VTaO₅ (Pnma, orthorhombic); DD-RSH-CAM; computed largest spacing between adjacent energy levels near the Fermi level 5.006 eV; computed highest occupied to lowest unoccupied eigenvalue gap 5.006 eV
ordered GaP₀.₂₅As₀.₇₅ (P4̄m2, tetragonal), neutral Ga-on-As antisite (site 2 of 2), cell size N_atoms = 32; HSE06; computed largest spacing between adjacent energy levels near the Fermi level 0.899 eV; computed highest occupied to lowest unoccupied eigenvalue gap 0.000 eV; vs measured: GaP0.25As0.75 (alloy, F-43m): band gap = 1.72 eV (film, photoluminescence)
InKP₂S₇ (C2, monoclinic); HSE06; computed largest spacing between adjacent energy levels near the Fermi level 3.215 eV; computed highest occupied to lowest unoccupied eigenvalue gap 3.215 eV
rhombohedral diantimony tritelluride (R3̄m, rhombohedral), Sc substituting for Sb, substitution level 1/14; HSE06; computed largest spacing between adjacent energy levels near the Fermi level 0.904 eV; computed highest occupied to lowest unoccupied eigenvalue gap 0.904 eV; vs measured: undoped Sb2Te3 (R-3m): band gap = 0.3 eV (300 K)
TeOSe (P2₁/m, monoclinic); PBEsol; computed largest spacing between adjacent energy levels near the Fermi level 1.143 eV; computed highest occupied to lowest unoccupied eigenvalue gap 1.143 eV
Ba6Ni5O15 (R32), As substituting for Ni (site 2 of 3), 1 in 5; HSE06 (remark: doubtful); computed largest spacing between adjacent energy levels near the Fermi level 1.718 eV
Na₂KSbCl₆ (R3, rhombohedral); PBEsol; computed largest spacing between adjacent energy levels near the Fermi level 3.599 eV; computed highest occupied to lowest unoccupied eigenvalue gap 3.599 eV
lithium monophosphide (P2₁/c, monoclinic), Mg substituting for Li (9-fold site), substitution level 1/32; r2SCAN; computed largest spacing between adjacent energy levels near the Fermi level 1.001 eV; computed highest occupied to lowest unoccupied eigenvalue gap 0.000 eV
LiLuS2 (R-3m), As substituting for S, 1 in 14; PBEsol+D3; computed largest spacing between adjacent energy levels near the Fermi level 1.121 eV; computed highest occupied to lowest unoccupied eigenvalue gap 0.000 eV
CoBaKH₆ (F4̄3m, cubic), neutral vacant H site, cell size N_atoms = 36; r²SCANh; computed largest spacing between adjacent energy levels near the Fermi level 2.272 eV; computed highest occupied to lowest unoccupied eigenvalue gap 2.272 eV; net spin magnetization integrated over the cell 1 Bohr magnetons; largest atomic spin magnetic moment 0.808 Bohr magnetons
barium yttrium oxide (Cmcm, orthorhombic); mTASK; computed largest spacing between adjacent energy levels near the Fermi level 4.864 eV; computed highest occupied to lowest unoccupied eigenvalue gap 4.864 eV
ordered Sn₀.₂Ge₀.₆Si₀.₂ (Cm, monoclinic), As substituting for Ge (site 4 of 6), substitution level 1/18; HSE06; computed largest spacing between adjacent energy levels near the Fermi level 0.451 eV; computed highest occupied to lowest unoccupied eigenvalue gap 0.000 eV
KMgH9C2O10 (P-1), neutral H vacancy (site 4 of 5), 46-atom cell; PBEsol; computed largest spacing between adjacent energy levels near the Fermi level 5.082 eV; computed highest occupied to lowest unoccupied eigenvalue gap 0.000 eV
AgBaSF (P4/nmm, tetragonal), Br substituting for S, substitution level 1/8; r²SCAN+D4; computed largest spacing between adjacent energy levels near the Fermi level 1.904 eV; computed highest occupied to lowest unoccupied eigenvalue gap 0.000 eV
NaBH₃ (P1̄, triclinic), neutral vacant B site, cell size N_atoms = 60; HSE12s; computed largest spacing between adjacent energy levels near the Fermi level 4.012 eV; computed highest occupied to lowest unoccupied eigenvalue gap 1.301 eV; net spin magnetization integrated over the cell 1 Bohr magnetons; largest atomic spin magnetic moment 0.027 Bohr magnetons
SnTiSe₄ (P3̄m1, trigonal); HSE06+D3(BJ); computed largest spacing between adjacent energy levels near the Fermi level 0.370 eV; computed highest occupied to lowest unoccupied eigenvalue gap 0.370 eV